First-principles data

crystal & symmetry & case & method & remark & result & measured \\
\hline
KNaThCl6 & Cm & - & MACE-MPA-0 (machine-learned potential) & without LO-TO splitting & highest Γ-point phonon frequency 279 cm^-1 & - \\
Y₂PdMn₃Sn₄ & P4̄m2, tetragonal & keeping the Y₂PdMn₃Ga₄ lattice & HSE12 & - & calculated electronic band gap 0.00 eV & - \\
Al₂InGa₅As₇Sb & Pm, monoclinic & - & r2SCAN meta-GGA & - & unit cell dimension a 7.083 Å; lattice constant b 4.088 Å; c-axis lattice parameter 13.61 Å; mass per unit volume 4.982 g/cm³; average nearest-neighbor distance 2.479 Å; cell angle beta (conventional cell) 100.2 degrees & - \\
Cs2CaPbBr6 & Fm-3m & - & vdW-DF-cx & - & electron effective mass 0.44 m0 & - \\
Au₂CoSn & F4̄3m, cubic & - & rev-vdW-DF2 & - & density of states N(E) averaged over approximately E_F ± 0.2 eV 0.878 states/eV per atom; mean Fermi velocity ⟨v_F⟩ 3.361 10⁵ m/s; spin polarization near E_F -58.82 %; largest single-site spin moment (m_max) 1.297 μ_B & - \\
Co₂PdPtNi₅ & P1̄, triclinic & P1̄ configuration, 0% heteroatomic pairs & PET-OMat-S (machine-learned potential) & - & mean atomic volume 11.9 A^3/atom & - \\
CuSb & P2₁/m, monoclinic & under 8 GPa & r2SCAN meta-GGA & - & unit cell dimension a 3.754 Å; lattice constant b 3.837 Å; c-axis lattice parameter 5.167 Å; mass per unit volume 8.864 g/cm³; average nearest-neighbor distance 2.578 Å; shortest Sb–neighbor distance in the first coordination shell 2.664 Å & - \\
GeP₄S₇ & P3̄m1, trigonal & - & r2SCANh & - & calculated direct band gap 0.597 eV & - \\
HfRh₄Zn₂Si & P4/mmm, tetragonal & - & MACE-MPA-0 (machine-learned potential) & - & lowest q = 0 optical phonon frequency ν_opt (minus sign if imaginary) 104.2 cm^-1 & - \\
RhAgCu₂ & Pmm2, orthorhombic & - & DFT (PBEsol) & - & density of states N(E) averaged over approximately E_F ± 0.2 eV 0.710 states/eV per atom; VRH shear modulus G 55.29 GPa; isotropic Young's modulus in the Voigt–Reuss–Hill (VRH) scheme 150.2 GPa; Voigt-Reuss-Hill Poisson ratio ν_VRH 0.359; polycrystalline longitudinal sound velocity 4.884 km s⁻¹; S-wave velocity of the polycrystalline material 2.292 km s⁻¹ & - \\
FeSn & P6/mmm & on the lattice of FeGe & DFT-LDA & - & density of states N(E) averaged over approximately E_F ± 0.2 eV 1.004 states/eV per atom; spin polarization near E_F -72.06 %; largest single-site spin moment (m_max) 1.095 μ_B & unstrained FeSn (hexagonal kagome (CoSn type), P6/mmm): ordered moment 1.85 μB (for Fe, 100 K) \\
SnSi₄CGe₄ & I4̄m2, tetragonal & +6.75% [110]/[001] shear strain & HSE06 hybrid DFT & - & density of states N(E) averaged over approximately E_F ± 0.2 eV 0.068 states/eV per atom & - \\
Y2Mn3NiSi4 & P-4m2 & - & DFT (PBEsol) & without LO-TO splitting & highest Γ-point phonon frequency 431 cm^-1 & - \\
CuCd₂ScTe₄ & Ama2, orthorhombic & - & DFT (PBEsol) & - & direction-averaged hole mass m_h (harmonic mean) 0.250 m0; energy relative to the ordered I4̄2m structure 8.152 meV per atom & - \\
Cu4HfZrSe6 & Pm & - & PET-OMAD-S+D3(BJ) (machine-learned potential) & - & mean atomic volume 19.3 A^3/atom & - \\
Mn₃Co & P6₃/mmc, hexagonal & - & DFT-LDA & - & density of states N(E) averaged over approximately E_F ± 0.2 eV 1.125 states/eV per atom & - \\
Sc₃Au₂Zn₄ & C2/m, monoclinic & - & HSE06 hybrid DFT & - & E_f -0.57 eV atom⁻¹ & - \\
Co3Zn2B2 & Cmmm & no spin & HSE06 hybrid DFT & - & ΔE vs. the FM-initialized calculation 651.0 meV per Co atom & - \\
Pt₅SSe₈Te & P3m1, trigonal & - & rev-vdW-DF2 & - & density of states N(E) averaged over approximately E_F ± 0.4 eV 0.308 states/eV per atom & - \\
PtCo₃Al₄ & Im3̄m, cubic & - & PBEsol+SOC & - & density of states N(E) averaged over approximately E_F ± 0.2 eV 0.474 states/eV per atom; largest single-site spin moment (m_max) 0.462 μ_B; largest magnitude of the atomic orbital moment μ_L 0.017 μ_B & - \\
La₂InO₂ & I4/mmm, tetragonal & (001)-plane biaxial strain: +1.6% & HSEsol & - & mean atomic volume 24.2 A^3/atom & - \\
chalcopyrite AgAlS2 & I-42d & at 3 GPa & OFR2 & - & calculated direct band gap 2.201 eV & AgAlS2 (I-42d) at ambient pressure: band gap 3.13 eV (single crystal, room-temperature gap) \\
CaTiIrAl & P4/nmm & -1% biaxial strain in the (110) plane & DFT (PBEsol) & - & mean atomic volume 16.8 A^3/atom & - \\
Zr2SnS2Se4 & P3m1 & - & MS-PBEl & - & calculated electronic band gap 0.47 eV & - \\
NbS & P6̄m2, hexagonal & (0001)-plane biaxial strain: +2.25% & SG4 & - & density of states N(E) averaged over approximately E_F ± 0.2 eV 0.625 states/eV per atom; mean Fermi velocity ⟨v_F⟩ 5.590 10⁵ m/s; E_strain 14.43 meV per atom; mean biaxial stress (tension positive) 6.838 GPa & - \\
MnSnS₃ & P2₁/m, monoclinic & ferromagnetic (010) sheets with alternating magnetization & HSEsol & - & calculated electronic band gap 0.20 eV & - \\
Ba₂SnAl & R3m, rhombohedral & keeping the Ba₂GaAl lattice & WC & doubtful & density of states N(E) averaged over approximately E_F ± 0.2 eV 0.822 states/eV per atom; mean Fermi velocity ⟨v_F⟩ 3.201 10⁵ m/s & - \\
C₁₈H₄F₄N₄S₄ & P1̄, triclinic & - & rVV10 & - & mean atomic volume 12.0 A^3/atom & volume 12.15 Å³/atom (93 K, diffraction) \\
HgAsP & P3m1 & - & vdW-DF3-opt1 & - & mean atomic volume 24.5 A^3/atom & - \\
Lu4AsTe3 & Cmmm & - & DFT (PBEsol) & - & E_f -1.25 eV atom⁻¹ & - \\
LaIrPdSb₂ & P4/nmm, tetragonal & -4.5% [001] uniaxial strain, lateral dimensions fixed & r2SCAN meta-GGA & - & density of states N(E) averaged over approximately E_F ± 0.2 eV 0.390 states/eV per atom; E_strain 26.94 meV per atom; σ (uniaxial, tension positive) -8.603 GPa & - \\
BaNiO2 & P3121 & - & SevenNet-0 (machine-learned potential) & without LO-TO splitting & highest Γ-point phonon frequency 507 cm^-1 & - \\